Simulation summary

- CdBi2 [I4_122]: r2SCAN+rVV10 atomic volume 34.0 Å³ per atom
- TmMn6Ge6 [P6/mmm], (0001) surface: r2SCAN surface energy 1.61 J/m2
- Cu2MgSiTeSe3 [Cm]: r2SCAN atomic volume 23.2 Å³ per atom
- SrCuScS3 [Cmcm]: r2SCAN lattice contribution to the thermal conductivity along a at 300 K (Boltzmann transport, r2SCAN functional) 4.04 W/mK, component of the lattice thermal conductivity tensor along b at 300 K (DFT-r2SCAN, BTE) 1.96 W/mK, c-axis lattice thermal conductivity at 300 K from the Boltzmann transport equation with r2SCAN 2.15 W/mK, Λ50 at 300 K (phonon BTE, r2SCAN) 13.1 nm, directionally averaged lattice thermal conductivity κl at 300 K for a monoisotopic composition (Peierls–Boltzmann equation, r2SCAN) 2.73 W/mK, four-phonon scattering rate of heat-carrying phonons normalized to their total rate at 300 K (Boltzmann equation, r2SCAN functional) 12.6 %
- Mg2Pd3In3 [R-3m]: r2SCAN net magnetic moment μ 0.00 Bohr magnetons per atom
- Gd3InO6 [R-3], (21-34) surface: r2SCAN ionization potential 4.67 eV
- In3AsTe3 [Cm]: HSE06 net magnetic moment μ 0.00 Bohr magnetons per atom
- hexagonal pentatitanium trisilicide: r2SCAN G 103 GPa, E-modulus 250 GPa [expt.: shear modulus = 96 GPa (single crystal, Hill average of elastic constants measured by resonance), Young's modulus = 235 GPa (polycrystal, nanoindentation at 50 mN)]
- Pb2Sb2S5 [Pnma]: HSE06+D3 calculated Eg^dir 1.54 eV, calculated density 6.38 g/cc, energy above the convex hull of competing phases 4 meV per atom [expt.: Pb2Sb2S5 (phase not stated): density = 5.62 g/cm³]
- MoNi8 [I4/mmm], (100) face, no spin: PBEsol surface energy 2.77 J/m2
- Ba3Ag3In [Cmcm], (010) face: r2SCAN surface energy 0.54 J/m2
- Mg3Rh4Al [Im-3m]: r2SCAN G 83 GPa, E-modulus 210 GPa
- GdGaCl [P-3m1]: r2SCAN+rVV10 Λ50 at 300 K (phonon BTE, r2SCAN) 68.7 nm, four-phonon scattering rate of heat-carrying phonons normalized to their total rate at 300 K (Boltzmann equation, r2SCAN functional) 6.0 %
- AgZn2AlSe4 [I-42m]: r2SCAN lattice contribution to the thermal conductivity along a at 300 K (Boltzmann transport, r2SCAN functional) 3.28 W/mK, component of the lattice thermal conductivity tensor along b at 300 K (DFT-r2SCAN, BTE) 3.28 W/mK, c-axis lattice thermal conductivity at 300 K from the Boltzmann transport equation with r2SCAN 2.83 W/mK, Λ50 at 300 K (phonon BTE, r2SCAN) 75.1 nm, directionally averaged lattice thermal conductivity κl at 300 K for a monoisotopic composition (Peierls–Boltzmann equation, r2SCAN) 3.17 W/mK, four-phonon scattering rate of heat-carrying phonons normalized to their total rate at 300 K (Boltzmann equation, r2SCAN functional) 21.6 %
- LaPt4Ge12 [Im-3]: r2SCAN G 21 GPa, E-modulus 60 GPa
- BaLaCuS3 [Pnma]: derived from AMSET without the carriers' screening of phonons (r2SCAN's bands fitted to HSE06's, with spin-orbit coupling), and from the phonons' Boltzmann equation (r2SCAN) dimensionless figure of merit at 600 K, optimised over electron concentration, with the phonon thermal conductivity scaled from 300 K 0.173